DFT results

crystal & space group & method & result & observed \\
\hline
β-Li$_3$PO$_4$ & Pmn2$_1$, No. 31 & hybrid DFT (HSE06) & energy of formation -2.51 eV/atom & formation enthalpy = -2096 kJ/mol, or -2.715 eV/atom (powder, 298.15 K, evaluated thermochemical data) \\
trigonal B4 N4 Nb1 & P3m1, No. 156 & DFT (PBE) & density 4.89 g/cm³; energy above competing phases 399 meV/atom; cohesive energy 6.69 eV/atom; states at Fermi level 0.11 per eV per atom & - \\